Simulation summary

Crystal & Space group & System & Theory & Remark & Atomic volume [Å³ per atom] & measured \\
\hline
Hf3Si4Ge7 & Cm & - & PET-OMat-S (machine-learned potential) & - & 19.3 & - \\
WAl4 & Cm & uniaxial strain ∥ [001]: +1% & GGA-PBEsol & - & 16.0 & - \\
Ta2NbC3 & C2/m & - & GGA-PBEsol & - & 11.0 & - \\
antifluorite Li2Se & Fm-3m & - & MACE-MPA-0 (machine-learned potential) & - & 18.5 & volume = 18.05 Å³/atom (diffraction) \\
Li6Cl5I & Cmmm & - & PET-OMAD-S (machine-learned potential) & - & 18.1 & - \\
CrFeCoSi & F-43m & pressurized to 5 GPa & LDA & doubtful & 10.3 & - \\
In4PAs3 & R3m & - & GFN1-xTB (tight binding) & - & 27.7 & - \\
ordered Sc0.5In0.5N & R-3m & uniaxial strain ∥ [0001]: +0.75% & PET-MAD-S 1.6 (machine-learned potential) & - & 12.0 & - \\
Nb2AgCu & P4mm & - & PET-MAD-S 1.6 (machine-learned potential) & - & 16.5 & - \\
SnO2 & I-42d & - & GGA-PBE & - & 23.0 & SnO2 (P42/mnm): volume = 11.92 Å³/atom (diffraction) \\
W2C & P-31m & -2.25% isotropic strain within the (0001) plane & optB86b-vdW & - & 12.3 & - \\
MgLu2O4 & I4/mmm & - & r²SCAN & - & 11.5 & - \\
orthorhombic CsPbBr3 & Pnma & - & GGA-PBEsol & - & 36.6 & volume = 39.66 Å³/atom (293 K, diffraction) \\
Mg4InSb & R-3m & - & PET-OMAD-S (machine-learned potential) & - & 25.8 & - \\
m-HfO2 & - & - & GGA-PBEsol & - & 11.3 & volume = 11.53 Å³/atom (diffraction) \\
ordered In0.25Ga0.25Al0.5N & I-4 & uniaxial strain ∥ [100]: +2.4% & LDA & - & 11.6 & - \\
TaGe & Fm-3m & - & r²SCAN & - & 18.0 & - \\
AlCu & P4/mmm & -1% isotropic strain within the (110) plane & GGA-PBE & - & 13.3 & unstrained AlCu (C2/m): volume = 14.03 Å³/atom (diffraction) \\
Ba2SnZrO6 & P4/mmm & - & PBEsol+U & - & 14.3 & - \\
Tm5Cr2Si2 & Cmce & - & GGA-PBE & - & 23.1 & - \\
Cd2OTe & P3m1 & pressurized to 1 GPa & PET-OMat-S (machine-learned potential) & - & 24.9 & - \\
HfSiO4 & Cmmm & - & GGA-PBEsol & - & 10.1 & HfSiO4 (I41/amd): volume = 10.73 Å³/atom (diffraction) \\
Na2Cd3Te4 & P-43m & - & WC & - & 33.7 & - \\
ZrCrN2 & R-3m & at 6 GPa & BLYP & - & 10.6 & - \\
Au2In3Sb & R3m & -1.5% isotropic strain within the (0001) plane & GGA-PBEsol & - & 23.7 & - \\
Föppl-structure LiO & - & uniaxial strain ∥ [11-20]: +0.5% & GGA-PBEsol & - & 8.0 & unstrained LiO (P63/mmc): volume = 8.37 Å³/atom (diffraction) \\
face-centered cubic Ir & - & - & RPBE & - & 14.7 & volume = 14.15 Å³/atom (diffraction) \\
Na2AlBZrO6 & R3m & - & GGA-PBE & - & 13.3 & - \\
Fe5Ni & R-3m & -1.6% isotropic strain within the (11-20) plane & GGA-PBE & - & 13.7 & - \\
CoCu2Al & P2/m & - & GGA-PBE & - & 12.0 & - \\
SnSi5 & Imm2 & at 2 GPa & GFN1-xTB (tight binding) & - & 22.7 & - \\
γ-TiCu & P4/nmm & at 8 GPa & PET-MAD-S 1.6 (machine-learned potential) & - & 13.4 & TiCu (P4/nmm) at ambient pressure: volume = 14.22 Å³/atom (diffraction) \\